Compound  Symmetry  System  Functional  Remark  Result  expt.
tetragonal La2Pt3Pd3  P-4m2  -2% biaxial strain in the (100) plane  PW91  doubtful  density of states within about 0.2 eV of the Fermi level 0.387 states/eV per atom  -
orthorhombic FeNiB2  Imma  -  PBE  -  density of states within about 0.2 eV of the Fermi level 0.407 states/eV per atom; spin polarisation near the Fermi level -38.50 %; largest spin moment on one atom 0.839 μB  -
NiAs-type PtBi  -  -  LDA (VWN)  -  density of states within about 0.2 eV of the Fermi level 0.465 states/eV per atom; mean Fermi velocity 9.166 10⁵ m/s  -
GeMoO3  -  sheet  PBEsol  -  mean distance to the nearest neighbour 1.929 Å; height between the outermost atoms 4.566 Å; lattice constant a 4.810 Å; mean distance from the Mo site to its 6 nearest neighbours 2.014 Å  -
tetragonal PbSi  I-4m2  -  r²SCAN  -  theoretical band gap 0.0 eV  -
1T-SnSe2  P-3m1  at 8 GPa  r2SCAN+rVV10  without LO-TO splitting  top optical phonon 263 cm-1  -
Li2O  Fm-3m  -  PBE  -  theoretical band gap 4.9 eV  band gap 8.0 eV (single crystal)
HfZrS2Se2  -  two-dimensional (2D) nanosheet, +2% biaxial strain in its plane  PBE  -  electron affinity 5.2 eV  -
orthorhombic FeCo3  Cmmm  -  LDA  -  density of states within about 0.2 eV of the Fermi level 1.928 states/eV per atom; mean Fermi velocity 2.121 10⁵ m/s; spin polarisation near the Fermi level 17.73 %; largest spin moment on one atom 1.583 μB  -
cubic LiIn  Pm-3m  -  revPBE  -  theoretical band gap 0.0 eV  -
zinc-blende GaN  -  -  PBEsol  -  volume 11 Å³/atom  GaN (P63mc): volume 11.52 Å³/atom (diffraction)
rhombohedral Ti2NbTa2C5  R3m  -1% uniaxial strain along [1-100]  LDA  -  density of states within about 0.2 eV of the Fermi level 0.298 states/eV per atom; energy relative to the unstrained cell 1.634 meV/atom; uniaxial stress, positive in tension -5.292 GPa  -
cubic Co  Fm-3m  -  MEAM (force field)  -  shear modulus (Hill average) 88.34 GPa; Young's modulus (Hill average) 230.2 GPa; elastic constant C11 279.3 GPa; elastic constant C12 152.3 GPa; elastic constant C44 110.2 GPa  Young's modulus 199.7 GPa (β (fcc), 298 K), C11 225 GPa (298 K), C12 160 GPa (298 K), C44 92 GPa (298 K); Co (P63/mmc): shear modulus 76.532 GPa
rhombohedral Li2TaSbO6  R3  at 3 GPa  PBE  -  theoretical band gap 3.1 eV  -
hcp Zn  P63/mmc  +2% uniaxial strain along [0001]  PBE  doubtful  mean Fermi velocity 14.58 10⁵ m/s; energy relative to the unstrained cell 1.964 meV/atom  -
trigonal InAsO4  P3_121  -  MACE-MPA-0 (machine-learned potential)  -  energy of formation -1.5 eV/atom  InAsO4 (phase not stated): formation enthalpy -233.8 kcal/mol (298 K)
trigonal Zr2RuN3  P-3m1  -  PET-OMat-S (machine-learned potential)  -  bulk modulus 262 GPa  -
TaTi3Si3Ge  Pm  -  PBEsol  -  density of states within about 0.2 eV of the Fermi level 0.471 states/eV per atom  -
Ta2O5  Pmmn  -  PBE0@PBE  -  theoretical band gap 4.8 eV  Ta2O5 (phase not stated): band gap 3.9 eV
NbCd3  Pm-3m  -  PBE  -  volume 20 Å³/atom  volume 18.72 Å³/atom (diffraction)
rhombohedral CuCNO  R3m  -  PBEsol  -  lowest optical phonon at the zone centre (negative if imaginary) -99.01 cm⁻¹; mean electronic relative permittivity 4.254; long-wavelength refractive index (mean over directions) 2.062; birefringence (extraordinary less ordinary index) 0.585  -
tetragonal NiW  P4/mmm  +3.6% shear strain between [100] and [001]  rSCAN  -  density of states within about 0.2 eV of the Fermi level 0.848 states/eV per atom; energy relative to the unstrained cell 8.461 meV/atom; shear stress 5.729 GPa  -
monoclinic SnSi2Ge3  Cm  Cm order  PBE+SOC  doubtful: the gap is so narrow that the bands may be crossed or inverted  theoretical band gap 0.1 eV  -
trigonal Pb2ZnSeTe2  P3m1  at 3 GPa  PBE  -  elastic constant C11 4.71 GPa; elastic constant C12 93.94 GPa; elastic constant C13 30.22 GPa; elastic constant C33 56.59 GPa; elastic constant C44 -36.96 GPa  -